Simulation summary

trigonal Nb4Al2CN in P-3m1, #164
functional: GGA-PBEsol
volume: 14 A^3/atom

tetragonal HfZrTiN3 in I4mm, #107
functional: GGA-PBEsol
lowest optical-branch frequency at the BZ center (negative for an imaginary mode): 145.5 cm⁻¹

trigonal Ag3Sb in P-3m1, #164
functional: r²SCAN
ρph(300 K) along c: 17.76 μΩ-cm
electron-phonon interaction constant lambda: 0.818
electron mean free path λ (300 K): 8.620 nm
lab value: Ag3Sb (phase not stated): resistivity 108 μΩ cm

trigonal TaSiN2 in P3m1, #156
functional: GGA-PBEsol
Debye characteristic temperature from elastic data: 575.3 K

hexagonal ordered Si0.5Sn0.5 in P63mc, #186, under biaxial strain of +0.75% in the (0001) plane
functional: GFN1-xTB (tight binding)
volume: 28 A^3/atom

Pt in Fm-3m
functional: r²SCAN
remark: doubtful
near-Fermi-level density of states (DOS, window half-width ≈ 0.4 eV): 1.475 states/eV per atom

zinc-blende BP in F-43m
functional: GFN1-xTB (tight binding)
volume: 12 A^3/atom
lab value: volume 11.68 Å³/atom (diffraction)

rock-salt LiCl in Fm-3m, +3% biaxial strain in the (110) plane
functional: GGA-PBEsol
lowest optical-branch frequency at the BZ center (negative for an imaginary mode): 141.1 cm⁻¹